Computed values

Task: estimate the r²SCAN result for orthorhombic Sc3GaS2 (Immm).
Answer: cell volume per atom 18.8 Å³/atom

Experiment gives BaNi2Si2 (Cmcm) a volume of 19.70 Å³/atom (diffraction).
Task: estimate the r²SCAN result for tetragonal BaNi2Si2 (I4/mmm).
Answer: cell volume per atom 19.5 Å³/atom

Q: What does r²SCAN give for hexagonal CaLaPd2Pt6B2 (P6/mmm)?
A: The cell volume per atom is 16.6 Å³/atom.

Task: estimate the r²SCAN result for Mg3VN3 (Cmcm).
Answer: cell volume per atom 11.9 Å³/atom

Task: estimate the r²SCAN result for monoclinic Mg3IrIn (P21/m).
Answer: cell volume per atom 18.4 Å³/atom

Task: estimate the r²SCAN result for monoclinic MgNbF6 (C2/m).
Answer: cell volume per atom 14.5 Å³/atom

Q: What does r2SCAN+U+rVV10 give for monoclinic CsMnInI4 (P21/m)?
A: The cell volume per atom is 43.0 Å³/atom.

Q: What does r²SCAN give for cubic Hf4Rh7Si6 (Im-3m)?
A: The cell volume per atom is 15.0 Å³/atom.